Computed values

According to GGA-PBEsol, SnIn2Au (space group P-3m1, No. 164) has a bulk modulus of 62 GPa. At the r²SCAN+rVV10 level, HfBaSeS2 (space group Pnma, No. 62) shows a bulk modulus of 73 GPa. According to r²SCAN, Ti5Zr3Fe3Li4Na9O27 (space group P1, No. 1) has a bulk modulus of 104 GPa. At the r²SCAN+rVV10 level, ReSn4Na15O18F2 (space group P2, No. 3) shows a bulk modulus of 76 GPa. According to r²SCAN, W2MnB2 (space group P4/mbm) has a bulk modulus of 313 GPa. At the r²SCAN level, Mo5Mn6Si8 (space group Pnma) shows a bulk modulus of 169 GPa. According to r²SCAN+U, YVO3 (space group P63mc) has a bulk modulus of 172 GPa. At the r²SCAN+U+rVV10 level, Fe2O3 (space group Pna2_1, No. 33) shows a bulk modulus of 190 GPa. In the lab, Fe2O3 (epsilon, orthorhombic, Pna21) shows a bulk modulus of 173 GPa (nanostructure, synchrotron powder XRD in diamond anvil cell). According to r²SCAN, Ru2Co (space group R-3m, No. 166) has a bulk modulus of 282 GPa. At the r²SCAN level, BaLi2SiO4 (space group P6_3cm, No. 185) shows a bulk modulus of 82 GPa. According to r²SCAN, ordered Hf0.5Zr2.5WRe5 (space group R3m, No. 160) has a bulk modulus of 259 GPa. According to r²SCAN+U+rVV10, ZnMn2WO6 (space group R3) has a bulk modulus of 146 GPa.